V$_2$HfCo$_2$ in I4/mmm, No. 139 by PBE => average volume per atom 14.6 A^3/atom
SnIn$_7$Au$_4$ in P-43m, No. 215 by MACE-MPA-0 (machine-learned potential) => enthalpy of formation -0.24 eV/atom
GaAl2AsSb2 in Imm2 by PBEsol+D3(BJ) (remark: doubtful: it includes the strain energy of another functional's geometry) => enthalpy of formation -0.11 eV/atom
Ti$_2$ZrBa$_3$O$_9$ in Pmm2, No. 25 by PBE => average volume per atom 14.0 A^3/atom
MnCuO$_2$ in P-1, No. 2, +1.5% uniaxial deformation along [001] by PBE => highest spin moment of any atom 3.549 μ_B, strain energy per atom 1.343 meV/atom, axial stress under uniaxial loading (tensile positive) 2.688 GPa [lab value: unstrained MnCuO2 (triclinic low-temperature crednerite (C-1 setting), P-1): ordered moment 3.03 μB (for Mn, 4 K, neutron powder diffraction)]
Al$_4$YLa$_3$O$_{12}$ in Im-3m, No. 229, at p = 3 GPa by PBEsol (remark: without LO-TO splitting) => highest Γ-point phonon frequency 778 1/cm
calcite-type ZnCO$_3$ by r²SCAN => cell parameter a 4.650 angstrom, c lattice constant 14.96 angstrom, ρ 4.459 g/cc, mean nearest-neighbour distance 1.449 angstrom, shortest C nearest-neighbour distance 1.285 angstrom, distance from C to its farthest first-shell neighbor 1.285 angstrom [lab value: a = 4.656, c = 15.027 Å (smithsonite), density 4.398 g/cm³ (293 K)]
NiLiCaP$_2$ in I-4m2, No. 119 by r²SCAN => computed bandgap energy 0.00 eV
Mo$_4$HfCN$_4$ in Imm2, No. 44 by PBEsol => average volume per atom 10.4 A^3/atom
MgCdC$_2$S$_6$ in R-3, No. 148, +0.5% (0001) biaxial strain by r²SCAN => electron effective mass 0.54 m0
Fe2CoNiB2 in Fmm2 by revPBE => net magnetic moment μ 0.76 μB per atom
TaInO2 in P-6m2 by PW91 => elastic stiffness constant C$_{33}$ 210.5 GPa, elastic stiffness constant C$_{44}$ 21.80 GPa, polycrystalline Poisson's ratio ν (Hill average) 0.277, polycrystalline longitudinal elastic wave velocity v$_l$ 4.322 km/s, polycrystalline transverse sound velocity 2.400 km/s, elastic-constant Debye temperature T$_D$ 327.2 K
HgIn in R-3m, -1.2% biaxial strain in the (0001) plane by PBEsol => average volume per atom 24.1 A^3/atom [lab value: unstrained HgIn (R-3m): volume 24.12 Å³/atom (diffraction)]
SrHfO3 in Amm2, at 10 GPa by GW (G0W0 from PBE) => computed bandgap energy 5.69 eV [lab value: SrHfO3 (cubic perovskite, Pm-3m) at ambient pressure: band gap 6.1 eV]
Cs2Ni2Cl3I3 in Cm, +1% uniaxial strain along [001] by PBE => computed bandgap energy 0.73 eV
NbTaLi$_2$O$_6$ in R3, No. 146, +2.4% uniaxial deformation along [11-20] by PBEsol => hole effective mass (harmonic mean over directions) 2.063 m0, strain energy per atom 3.189 meV/atom, axial stress under uniaxial loading (tensile positive) 4.402 GPa
Ti$_2$SrBaO$_6$ in P4/mmm, No. 123, +1.2% uniaxial deformation along [100] by rigid-ion Morse (force field) => average volume per atom 12.5 A^3/atom
OsLiO$_3$ in R-3c, No. 167 by r2SCAN+D3(BJ) => average volume per atom 9.7 A^3/atom
Al$_2$NiRu in Cmmm, No. 65, P4/mmm-ordered, unlike-pair fraction 67% by PW91 => electronic density of states near the Fermi level (within about 0.4 eV) 0.276 states/eV per atom, configurational energy (Cmmm ordering taken as zero) -10.78 meV/atom
Zn$_3$Cd$_2$Mg$_3$S$_8$ in Cmm2, No. 35 by PBE0@PBE => computed smallest direct gap 3.978 eV
AlGaLa$_2$Se$_6$ in P4/mmm, No. 123 by PBEsol => enthalpy of formation -1.02 eV/atom
titanium niobium iodide TiNbI6 in Fm-3m, at 1 gigapascals by PBEsol => cell parameter a 10.94 angstrom, ρ 4.574 g/cc, mean nearest-neighbour distance 2.727 angstrom, ⟨d⟩ from the I site to its 2 NNs 2.736 angstrom
Zr$_2$CaSrO$_6$ in I-42m, No. 121, +2% uniaxial deformation along [001] by PBEsol => cell parameter a 5.646 angstrom, c lattice constant 8.453 angstrom, ρ 5.006 g/cc, mean nearest-neighbour distance 2.180 angstrom, shortest O nearest-neighbour distance 2.079 angstrom, distance from O to its farthest first-shell neighbor 2.113 angstrom
Fe4Co3Ni in I4/mmm by PBE => net magnetic moment μ 2.14 μB per atom
Pd$_3$Pt$_3$GeSi$_2$ in P-62m, No. 189, +1.2% (0001) biaxial strain by PBE => average volume per atom 15.2 A^3/atom
BP in P6$_3$/mmc, No. 194 by rev-vdW-DF2 (remark: doubtful) => G$_{VRH}$ 50.20 GPa, VRH-averaged elastic modulus E 122.5 GPa, elastic stiffness constant C$_{11}$ 410.2 GPa, elastic stiffness constant C$_{12}$ 110.3 GPa, elastic stiffness constant C$_{13}$ -0.95 GPa, elastic stiffness constant C$_{33}$ 30.30 GPa [lab value: BP (F-43m): shear modulus 136 GPa, Young's modulus 324 GPa]
MoWS4, sheet by PBE => electron affinity (EA) 4.14 eV
TlWRb$_2$F$_6$ in Fm-3m, No. 225 by MACE-MPA-0 (machine-learned potential) => min. optical phonon freq. at Γ (imag. as negative) -87.23 1/cm
NiCoRuSi$_6$ in P3m1, No. 156, under +2.25% shear between [0001] and [1-100] by revPBE => electronic density of states near the Fermi level (within about 0.2 eV) 0.368 states/eV per atom
ReGe$_2$ in I4/mmm, No. 139 by optB86b-vdW => enthalpy of formation 0.20 eV/atom [lab value: ReGe2 (phase not stated): formation enthalpy -8.37 kJ/mol (vapor-tension measurements)]
Pt3Al in Pm-3m, on the lattice of Pt3In by CHGNet 0.3.0 (machine-learned potential) => bulk modulus 137 GPa
SnSiC$_2$ in P-4m2, No. 115, at the lattice parameters of TiSiC$_2$ by PBE (remark: without LO-TO splitting) => highest Γ-point phonon frequency 785 1/cm